Computed values

| Crystal | Symmetry | System | experiment | Functional | Remark | Result |
|---|---|---|---|---|---|---|
| Cs2W6Br3Cl11 | P31c | - | - | r²SCAN | - | shear modulus 5 GPa; Young's modulus 12 GPa |
| Hf₃GeO₈ | I4̄2m, #121 | - | - | r²SCAN | - | density 9.42 g/cm³; energy above competing phases 12 meV/atom; cohesive energy 7.11 eV/atom |
| GaAsHI | Pmn2₁, #31 | - | - | HSE06+D3 | - | calculated least direct gap 2.39 eV; density 4.69 g/cm³ |
| paramontroseite VO₂ | - | temperature: 300 | - | r²SCAN+U | - | share of the heat-carrying phonons' scattering that is by four-phonon collisions at 300 K by the Boltzmann equation in r2SCAN+U 5.6 %; free path beyond which half of the heat is carried at 300 K by the Boltzmann equation in r2SCAN+U 42.0 nm |
| MgAl2GeN4 | I-42m | (111) surface | - | r²SCAN | may be polar | surface energy 2.65 J/m² |
| alpha-V₂O₅ | - | - | volume = 12.91 Å³/atom (diffraction) | r²SCAN | - | volume 12.7 Å³ per atom |
| CmVO₄ | I4₁/amd, #141 | - | - | r²SCAN+U | - | bulk modulus 127 GPa |
| IrPTe | Pbca | - | - | r²SCAN | - | lattice thermal conductivity along a at 300 K by the Boltzmann equation in r2SCAN 27.45 W/(m K); lattice thermal conductivity along b at 300 K by the Boltzmann equation in r2SCAN 29.70 W/(m K); lattice thermal conductivity along c at 300 K by the Boltzmann equation in r2SCAN 16.97 W/(m K); free path beyond which half of the heat is carried at 300 K by the Boltzmann equation in r2SCAN 119.7 nm; mean lattice thermal conductivity with one isotope of each element at 300 K by the Boltzmann equation in r2SCAN 26.58 W/(m K); share of the heat-carrying phonons' scattering that is by four-phonon collisions at 300 K by the Boltzmann equation in r2SCAN 5.0 % |
| ScHfOs2 | Fm-3m | - | - | r²SCAN | - | magnetic moment 0.00 μB per atom |
| NF3 | P63 | (30-31) surface | - | r²SCAN+rVV10 | - | surface energy 0.09 J/m² |
| HfTaN₂ | P4/mmm, #123 | - | - | r²SCAN | - | formation energy -1.42 eV per atom |
| ordered PdTe₀.₅S₀.₅ | P4̄m2, #115 | - | - | r²SCAN | - | formation energy -0.30 eV per atom |
| WOs₃B₈ | P6₃/mmc, #194 | - | - | r²SCAN | - | formation energy -0.32 eV per atom |
| AlVO₄ | P1̄, #2 | - | - | r²SCAN+U | - | formation energy -2.79 eV per atom |
| ScSbSe₃ | Pnma, #62 | - | - | r²SCAN+rVV10 | - | volume 26.3 Å³ per atom |
| (NO)(BF₄) | P2₁2₁2₁, #19 | - | (NO)(BF4) (rhombic, Pnma): density = 2.185 g/cm³ (298 K) | r²SCAN+rVV10 | - | density 2.46 g/cm³; energy above competing phases -79 meV/atom; cohesive energy 4.58 eV/atom |
| SbSe | Cmce, #64 | - | - | HSE06 | - | calculated band gap 0.56 eV |
| TiV₂Mo₆ | P3̄1m, #162 | (31̄2̄1) facet | - | r²SCAN | - | work function 4.31 eV |
| Be₂PoTe | I4̄2d, #122 | - | - | HSE06 | - | magnetic moment 0.00 μB per atom |
| Cs₂AgAlBr₆ | Fm3̄m, #225 | - | - | HSE06 | - | volume 32.1 Å³ per atom |
| Pd6SiSb2 | P-62m | - | - | r²SCAN | - | ratio of the second-greatest to the greatest of the three principal plasma energies 1; share of sunlight that a flat surface absorbs 41 %; transmittance of daylight through a film 10 nm thick 20 %; plasmonic quality −ε1/ε2 at 532 nm 0.35; reflectance at 532 nm 60 %; contrast of the reflectance between polarisations at 532 nm 2 points |
| Mo₂Pt | Cmcm, #63 | - | - | r²SCAN | - | magnetic moment 0.00 μB per atom |
| Ga₂Ge₃O₉ | Cm, #8 | - | - | HSE06 | - | magnetic moment 0.00 μB per atom |
| G-La2Si2O7 | P21/c | (102) surface | - | r²SCAN | - | surface energy 0.99 J/m² |
| PdPt2Ga6 | P-3m1 | - | - | r²SCAN | - | density 9.72 g/cm³; energy above competing phases 8 meV/atom; cohesive energy 4.18 eV/atom; states at Fermi level 0.35 per eV per atom |
| rhombohedral GeSe | R3m, #160 | - | GeSe (orthorhombic, Pnma): density = 5.52 g/cm³ | r²SCAN+D4 | - | density 5.42 g/cm³; energy above competing phases 46 meV/atom |
| Ge₂Mo₂N₅ | P6₃/mmc, #194 | - | - | r²SCAN | - | density 6.71 g/cm³; cohesive energy 5.11 eV/atom; states at Fermi level 0.121 per eV per atom |
| Ra2Pb | Fm-3m | (111) surface | - | r²SCAN | - | surface energy 0.29 J/m² |
| LaLu(BO3)2 | P-1 | - | - | r²SCAN | - | volume 11.9 Å³ per atom |
| K₁₂WO₆ | P2₁/c, #14 | - | - | r²SCAN | - | volume 34.4 Å³ per atom |
| MgInGaTe₂Se₂ | C2, #5 | - | - | r²SCAN | - | bulk modulus 31 GPa |
| ZnAlNOF₆ | Pnma, #62 | - | - | r²SCAN | - | formation energy -2.47 eV per atom |